DFT results

With PET-OMat-S (machine-learned potential), we obtain for hexagonal zirconium monophosphide a min. optical phonon freq. at Γ (imag. as negative) of 99.77 cm⁻¹.
With vdW-DF-C09, we obtain for orthorhombic cupric selenide (+0.8% biaxial strain in the (001) plane) a computed band-gap energy of 0.00 eV.
With DFT-PBEsol, we obtain for zinc-blende GaSb in F-43m a crystallographic density Dx of 5.567 g/cc, an average nearest-neighbor distance ⟨dNN⟩ of 2.647 Å, a unit cell dimension a of 6.113 Å and a minimum distance from Ga to any other atom of 2.647 Å. Experimentally, it has a density of 5.619 g/cm³ (single crystal, 293 K) and a = 6.096 Å (zincblende, 300 K).
With MS2, we obtain for a sheet of WMoS4 an electron affinity of 4.32 eV.
Calculations on InGaSb2 in P3m1, No. 156 (at 4.5 GPa) with DFT-PBEsol yield a unit cell dimension a of 4.327 Å, a c-axis lattice parameter of 7.182 Å, a crystallographic density Dx of 6.104 g/cc, an average nearest-neighbor distance ⟨dNN⟩ of 2.627 Å, a shortest bond length from Sb to its first coordination sphere of 2.589 Å and a longest Sb bond length in the first coordination shell of 2.745 Å.
With DFT-PBE, we obtain for RbSrLaTeO6 in F-43m (-1.6% biaxial strain in the (111) plane) (remark: doubtful: the cells may differ in a second way, such as a distortion that only some of them made, so their differences needn't come from the stated change) an atomic volume of 16.2 Å³ per atom.
Calculations on CaZnO2 in P-4m2, No. 115 with DFT-PBE yield a ΔEf of -2.17 eV atom⁻¹.
Calculations on kalsilite (KAlSiO4) in P63, No. 173 (-3% biaxial strain in the (11-20) plane, other dimensions held) with DFT-PBEsol yield an effective mass of electrons of 0.49 m₀.
Calculations on hexagonal cadmium(II) selenide with DFT-PBE yield an elastic constant C33 of 72.90 GPa, an elastic constant C44 of 12.82 GPa, a Poisson's ratio (Voigt–Reuss–Hill average) of 0.352, a longitudinal acoustic velocity (polycrystalline average) of 3.477 km s⁻¹, a shear sound speed (polycrystalline) of 1.663 km s⁻¹ and an elastic Debye temperature θD of 179.3 K. In the lab, it shows a C33 of 84.3 GPa, a C44 of 13.2 GPa (at room temperature, on a single crystal), a Poisson's ratio of 0.37, a longitudinal speed of sound of 3.57 km/s (single crystal, low temperature, resonant Brillouin scattering), a transverse speed of sound of 1.54 km/s (300 K) and a Debye temperature of 181 K.
With DFT-PBEsol, we obtain for fluorite-type cobalt disilicide (-1% biaxial strain in the (111) plane) (remark: without LO-TO splitting) a highest-frequency Γ mode without LO–TO splitting of 356 cm⁻¹.
Calculations on WS3 in P4/ncc with vdW-DF-C09 (remark: doubtful: it includes the strain energy of another functional's geometry) yield a relative energy vs. the P4/nmm polymorph of -322.4 meV atom⁻¹.
With HSE06@PBE, we obtain for Ge3Si in Cm, No. 8 a computed minimum direct band gap of 1.012 eV.
Calculations on InMn2AlSn2 in P4mm, No. 99 (spins alternating (100) planes) with DFT-PBE yield a DOS within ~0.4 eV of EF of 0.593 states/eV per atom, a maximum atom-resolved spin moment of 3.065 μ_B and an E − EFM (FM-initialized reference) of 4.18 meV per Mn atom.
Calculations on W3Mo2N5 in Cm (+1% biaxial strain in the (100) plane) with DFT-r2SCAN yield an atomic volume of 10.3 Å³ per atom.
Calculations on CdI2-type FeBr2 in P-3m1 with HSEsol yield a maximum atom-resolved spin moment of 3.629 μ_B. Experiment gives it an ordered moment of 4.4 μB (CdI2-type, for Fe).
Calculations on Na2CuP in Cmcm, No. 63 (+1.2% uniaxial strain along [100]) with DFT-PBEsol yield a unit cell dimension a of 8.735 Å, a b lattice parameter of 6.873 Å, a c-axis lattice parameter of 5.180 Å, a crystallographic density Dx of 3.001 g/cc, an average nearest-neighbor distance ⟨dNN⟩ of 2.592 Å and a shortest bond length from Na to its first coordination sphere of 2.967 Å. When Na2CuP (Cmcm) is measured, a = 8.67, b = 6.98, c = 5.3 Å (on the paper's own axes).